Computed values

| Compound | Space group | Theory | VRH shear modulus G [GPa] | Polycrystalline Young's modulus (Hill) [GPa] | Single-crystal elastic constant C11 [GPa] | Single-crystal elastic constant C12 [GPa] | Single-crystal elastic constant C13 [GPa] | Single-crystal elastic constant C33 [GPa] | measured |
|---|---|---|---|---|---|---|---|---|---|
| Gd2O3 (gadolinium oxide) | P63/mmc, No. 194 | PBEsol | 53.13 | 141.0 | 229.8 | 139.4 | 82.80 | 181.3 | Gd2O3 (C2/m): Young's modulus 157 GPa (powder, sonic resonance); Gd2O3 (monoclinic, C2/m): shear modulus 58 GPa (polycrystal, 293 K, zero porosity, read from graph) |